DFT results

When bulk Zr0.5Ti0.5O2 (alloy, Pbcn) is measured, the band gap is 3.65 eV (diffuse reflectance at room temperature). With vdW-DF-C09, we obtain for the (001) surface plane of ordered Zr0.5Ti0.5O2 (P2/c) (7.7 Å film) a calculated smallest direct gap of 2.407 eV. With MEAM (force field), we obtain for the (110) surface of Co3Fe2Ni (Pmm2) (4.0 Å film) a surface energy of 1.95 J/m². Calculations on a neutral native C interstitial in SnSi5C6 (P3m1) (36-atom cell) with HSE06@PBE yield a net spin moment of the cell of 2 μB and a largest spin moment on one atom of 0.243 μB. With PW91, we obtain for the (100) surface plane of Ti2CoNiSi2 (Pmn21) (3.7 Å film) a density of states within about 0.2 eV of the Fermi level of 0.857 states/eV per atom.